First-principles data

Crystal & Symmetry & measured & Functional & Average volume per atom [Å^3/atom] \\
\hline
Ca2Pt7GaAs3 & I-4m2 & - & r2SCAN & 18.0 \\
BaF6TlV & P3m1 & - & r²SCAN+U & 15.0 \\
CsI6SbV & P312 & - & r²SCAN+U+rVV10 & 46.9 \\
Hf6GaP2 & P-62m & - & r2SCAN & 18.5 \\
C10H12I2N2 & P-1 & - & r²SCAN+rVV10 & 11.5 \\
F7GeTl2 & P1 & - & r2SCAN & 17.4 \\
GaZrS & P4/nmm & - & r2SCAN & 17.9 \\
Cu2F6Fr & I41/amd & - & r2SCAN & 15.0 \\
HRh6Ti2 & Fm-3m & - & r2SCAN & 12.6 \\
MgNbRu2 & P4/mmm & - & r2SCAN & 15.1 \\
K4O12TiU3 & I4/mmm & - & r²SCAN+U & 14.8 \\
GaHf2In & P4/mmm & - & r2SCAN & 19.7 \\
CuPt4Sb3Y2 & P-4m2 & - & r2SCAN & 20.7 \\
Co6FeRh & Amm2 & - & r2SCAN & 11.5 \\
Al4CaNb2 & I4/mmm & - & r2SCAN & 18.8 \\
CeLaO2Sb & I4mm & - & r2SCAN & 21.7 \\
CdMnO6Pt & P-31c & - & r2SCAN & 11.6 \\
Ga5Mg & P-62m & - & r2SCAN & 18.2 \\
Ca2Ir3Nb & P63/mmc & - & r2SCAN & 18.6 \\
AsHg2O7V & Cm & - & r2SCAN & 14.5 \\
anti-Ruddlesden-Popper Ca4OSb2 & I4/mmm & volume = 25.53 Å³/atom (diffraction) & r²SCAN+rVV10 & 25.2 \\
Au4ScTi & P4/mmm & - & r2SCAN & 17.6 \\
Ga4Ru4Y3 & Immm & - & r2SCAN & 18.5 \\
IrPd2Te6 & P-31m & - & r²SCAN+rVV10 & 24.4 \\
Ge6Pr2Zn3 & Cmcm & volume = 19.79 Å³/atom (293 K, diffraction) & r2SCAN & 19.9 \\
RbNaSiF6 & P312 & - & r2SCAN & 16.4 \\
F6FeIn2Na & Fm-3m & - & r²SCAN+U & 15.1 \\
CuCl2·2H2O & Pmna & volume = 12.34 Å³/atom (diffraction) & r²SCAN+U+rVV10 & 11.8 \\
NaPbScF6 & P-31c & - & r2SCAN & 15.8 \\
FMn3O5 & Pmn21 & - & r²SCAN+U & 9.8 \\
BiGeLaRh2 & P4/nmm & - & r2SCAN & 21.0 \\
MnNi2P & Pnma & - & r2SCAN & 11.8 \\